crystal, space group, system, method, remark, result, expt.
strontium hafnium sulfide, #156, -, PBE, -, directionally averaged hole effective mass (harmonic mean) 0.687 m_0, -
WSSe, #156, -, PET-MAD-S 1.6+D3(BJ) (machine-learned potential), -, atomic volume 19.3 Å^3/atom, -
BiWVO6 (bismuth tungsten vanadium oxide), #12, -, PBE+U, -, formation energy from the elements -2.07 eV/atom, -
W2NbCN2, #8, "Cm-type order, 67% pairs of dissimilar atoms", PBEsol, doubtful: it includes the strain energy of another functional's geometry, energy relative to the ordered Pm structure 11.48 meV atom⁻¹, -
AlSb, F-43m, at 3 GPa, r2SCAN, without LO-TO splitting, highest-frequency Γ mode without LO–TO splitting 332 cm⁻¹, AlSb (F-43m) at ambient pressure: highest zone-centre phonon 319 cm⁻¹ (infrared reststrahlen reflectivity)
In6TeS2Se3, -, sheet, r2SCAN, doubtful, CBM depth below vacuum 4.25 eV, -
Sr2ZrTiO6, P4mm, -, PBE, -, calculated density 5.032 g/cm³; average distance from each atom to its closest neighbor 2.118 Å; length of lattice vector a 4.047 Å; cell parameter along the c axis 8.268 Å; minimum pair distance r_min around Ti sites 1.819 Å, -
ScInAl2O6 (scandium indium aluminum oxide), #164, -, PBEsol, -, effective mass of electrons 0.43 m_0, -